Q: What does non-SCC DFTB (tight binding) give for rock-salt SiC(001) (film 4.1 angstroms in thickness)?
A: The γ$_{surf}$ is 1.02 J/m^2.
In the lab, SiC (phase not stated) shows a mean surface energy of 2.8 J/m² (ceramic).

Q: What does r²SCAN give for tetragonal RuRh [P4/mmm, no. 123]?
A: The incompressibility is 311 GPa.

Task: estimate the GGA-PBEsol result for a neutral indium-site vacancy (site 2 of 2) in monoclinic Ni$_6$In$_2$BiSb [P2, no. 3] (30-atom supercell).
Answer: N(E) within ~0.4 eV of E$_F$ 0.698 states/eV per atom

Task: estimate the LDA result for a neutral I interstitial in Rb2O6IBr [R3m] (30-atom cell, from the pure elements) (remark: doubtful: it includes the strain energy of another functional's geometry).
Answer: E$_f$ 0.82 eV

Q: What does TPSS give for cubic BaSnO$_3$ [Pm$\bar{3}$m, no. 221] (remark: doubtful: it includes the strain energy of another functional's geometry)?
A: The E$_{form}$ is -2.32 eV/atom.

Q: What does GGA-PBEsol give for a neutral sulfur antisite on the platinum site in a sheet of PtSSe (36-atom supercell)?
A: The thickness between the outermost atoms is 2.674 Å, the average nearest-neighbor outward relaxation at the defect site is 0.055 Å and the maximum atomic displacement in the host lattice is 0.201 Å.

Task: estimate the GGA-PBEsol result for a sheet of hexagonal NbS$_2$ [P6$_3$/mmc, no. 194] (number of layers: 3).
Answer: vacuum work function 6.17 eV

Q: What does GGA-PBEsol give for hexagonal RhCo(11$\bar{2}$0) [P$\bar{6}$m2, no. 187] (film 6.6 angstroms in thickness)?
A: The vacuum work function is 4.54 eV.

Task: estimate the PET-OMAD-S (machine-learned potential) result for cubic ordered Si$_{0.75}$Ge$_{0.25}$C [P$\bar{4}$3m, no. 215].
Answer: volume per atom 10.7 Å³ per atom

Task: estimate the GGA-PBEsol result for trigonal MnZnSe$_2$(11$\bar{2}$0) [P3m1, no. 156] (film 8.1 angstroms in thickness).
Answer: CBM depth below vacuum 4.49 eV

Task: estimate the LDA result for a neutral O interstitial in WO3 [P-421m] (32-atom cell, O-rich).
Answer: E$_f$ 3.32 eV

Q: What does GGA-PBEsol give for the (100) surface of Ag2GeS3 [Cmc21] (5.8 Å film)?
A: The CBM depth below vacuum is 4.19 eV.

Q: What does LDA give for β-Sn$_3$N$_4$(0001) [P6$_3$/m, no. 176] (film 6.9 angstroms in thickness) (remark: doubtful: it includes the strain energy of another functional's geometry)?
A: The γ$_{surf}$ is 1.80 J/m^2.

Q: What does LDA give for a sheet of berndtite (SnS$_2$) [P$\bar{3}$m1, no. 164] (number of layers: 4)?
A: The direction-averaged hole mass m$_h$ (harmonic mean) is 1.716 m0.

Task: estimate the HSE result for trigonal Li$_2$SnN$_2$ [P$\bar{3}$m1, no. 164].
Answer: theoretical minimum direct band gap 3.453 eV

Task: estimate the GGA-PBE result for orthorhombic TiTa$_2$Si$_6$(001) [C222, no. 21] (film 6.6 angstroms in thickness).
Answer: vacuum work function 4.14 eV

Task: estimate the SevenNet-0 (machine-learned potential) result for rock-salt CaO(001) [Fm$\bar{3}$m, no. 225] (film 14.3 angstroms in thickness).
Answer: γ$_{surf}$ 0.60 J/m^2
As measured, CaO (Fm-3m) has a mean surface energy of 1.31 J/m² (298 K, surface enthalpy).

Q: What does LDA give for the (010) surface of ScAlN2 [Pna21] (3.4 Å film)?
A: The theoretical E$_{gap}$ is 2.30 eV.

Task: estimate the LDA result for a niobium-for-titanium substitution in monoclinic ordered Hf$_{0.25}$Zr$_{0.25}$Ti$_{0.5}$Si$_2$ [Cm, no. 8] (1 out of 4).
Answer: N(E) within ~0.4 eV of E$_F$ 0.338 states/eV per atom

Q: What does GGA-PBEsol give for tetragonal GaPO$_4$(100) [I$\bar{4}$, no. 82] (film 9.9 angstroms in thickness)?
A: The γ$_{surf}$ is 0.91 J/m^2.

Q: What does rSCAN give for rock-salt TiC?
A: The theoretical E$_{gap}$ is 0.00 eV.

Q: What does RPBE give for C49-TiSi$_2$(100) (film 7.1 angstroms in thickness)?
A: The vacuum work function is 4.17 eV.
Experimentally, TiSi2 (Fddd) has a work function of 3.95 eV.

Q: What does GGA-PBE give for hexagonal ordered Ta$_{0.5}$Nb$_{0.5}$P(11$\bar{2}$0) [P$\bar{6}$m2, no. 187] (film 8.2 angstroms in thickness)?
A: The vacuum work function is 3.81 eV.

Task: estimate the MACE-MPA-0 (machine-learned potential) result for tetragonal CsYCdN$_2$ [P$\bar{4}$m2, no. 115].
Answer: volume per atom 25.4 Å³ per atom

Task: estimate the PET-OMat-S (machine-learned potential) result for Heusler NbRu$_2$Al(110) (film 6.6 angstroms in thickness).
Answer: γ$_{surf}$ 2.53 J/m^2

Task: estimate the r²SCAN result for a neutral N vacancy in antiperovskite La3InN [Pm-3m] (40-atom cell).
Answer: average nearest-neighbor outward relaxation at the defect site 0.121 Å and maximum atomic displacement in the host lattice 0.121 Å

Q: What does MACE-MPA-0 (machine-learned potential) give for a selenium-for-nitrogen substitution in monoclinic BaN$_2$ [C2/c, no. 15] (1 out of 16)?
A: The substitutional energy is 0.53 eV.

Task: estimate the r²SCAN result for pyrochlore In$_2$Ge$_2$O$_7$.
Answer: volume per atom 10.5 Å³ per atom
In experiments on In2Ge2O7 (C2/m), the volume is 12.54 Å³/atom (diffraction).

Q: What does GGA-PBEsol give for a neutral aluminum-site vacancy (next to 2 As and 2 P) in monoclinic GaAl$_2$PAs$_2$ [Cm, no. 8] (36-atom cell, μ$_i$ = μ$_i$(pure element)) (remark: doubtful)?
A: The E$_f$ is 4.38 eV.

Task: estimate the GGA-PBE result for a neutral magnesium-site vacancy in rhombohedral ordered Mg$_{0.5}$Zn$_{0.5}$O [R3m, no. 160] (28-atom supercell).
Answer: average nearest-neighbor outward relaxation at the defect site 0.244 Å and maximum atomic displacement in the host lattice 0.252 Å

Task: estimate the r²SCAN result for trigonal ordered Cd$_{0.25}$Zn$_{0.75}$O(11$\bar{2}$0) [P3m1, no. 156] (film 8.2 angstroms in thickness).
Answer: theoretical minimum direct band gap 1.338 eV
Experimentally, Cd0.25Zn0.75O (alloy, P63mc) has a band gap of 2.46 eV (film, near-band-edge luminescence).

Q: What does GGA-PBE give for a neutral Zr-on-Hf antisite in HfZr3C4 [Pm-3m] (32-atom cell)?
A: The N(E) within ~0.4 eV of E$_F$ is 0.154 states/eV per atom.